CaNbBi2O8(010) surface [Cmmm, no. 65], 7.1 Å film / mTASK / electronic DOS in a window of about ±0.2 eV centered on the Fermi energy 0.172 states/eV per atom
CdHgO2(11-20) surface [R-3m, no. 166], 7.0 Å film / DFT (PBEsol) / CBM depth below vacuum 4.57 eV
Li4Ba2As3P [Amm2] / DFT (r2SCAN) / hole effective mass (harmonic mean over directions) 0.418 m0 / Voigt–Reuss–Hill shear modulus 37.35 GPa / Young's modulus (Voigt–Reuss–Hill average) 86.58 GPa / maximum phonon frequency at Γ (simulation cell) 386.9 cm-1 / E_mix (ref. Li2BaAs2 and Li2BaP2, both I4/mmm) 4.398 meV atom⁻¹ / ν (Hill average) 0.159
Ba2FeNbO6 [P4/mmm, no. 123], Ta substituting for Nb, 1 in 4 / hybrid DFT (HSE06) (remark: not the ground state; doubtful: it includes the strain energy of another functional's geometry) / substitution energy E_sub -0.61 eV
NaMnSi2O6 pyroxene / r²SCAN+rVV10 / formation energy from the elements -2.72 eV atom⁻¹
BaSrRhGe [R3m] / r²SCAN+SOC / average volume per atom 35.3 Å³/atom
RbScS2 [R-3m, no. 166] / DFT (PBEsol) / formation energy from the elements -1.79 eV atom⁻¹
Au2AgIn2Sn [P-4m2], Bi substituting for Sn, 1 in 4 / vdW-DF2 (remark: doubtful: it includes the strain energy of another functional's geometry) / substitution energy E_sub 0.17 eV
TaWS2Se2 [Cm] / r²SCAN+SOC (remark: doubtful: it includes the strain energy of another functional's geometry) / formation energy from the elements -0.89 eV atom⁻¹
Ga2S2Te [I41md, no. 109] / hybrid DFT (HSE06) / computed energy band gap 3.08 eV
spinel MnO2(001) surface, 8.0 Å film / r²SCAN+rVV10 (remark: not the ground state) / computed energy band gap 0.90 eV; vs observed: bulk MnO2 (P42/mnm): band gap 0.26 eV (powder)
Sr3Ca5 [Cmmm, no. 65], La substituting for Ca (site 2 of 3), 1 in 20 / DFT (r2SCAN) / substitution energy E_sub 0.50 eV
AgAu3In4Sn4 [P-43m, no. 215] / DFT (r2SCAN) / average volume per atom 24.6 Å³/atom
PdAu [Pmma, no. 51] / optB88-vdW / electronic DOS in a window of about ±0.2 eV centered on the Fermi energy 0.736 states/eV per atom / Fermi-surface average of v_F 3.665 10⁵ m/s
Zr6RuTe2 [P31m, no. 157], S substituting for Te, 1 in 6 / r²SCAN+D3(BJ)-ATM / electronic DOS in a window of about ±0.4 eV centered on the Fermi energy 0.722 states/eV per atom
WAs2 [C2/m], Li substituting for W, 1 in 12 / DFT (PBEsol) / substitution energy E_sub -0.38 eV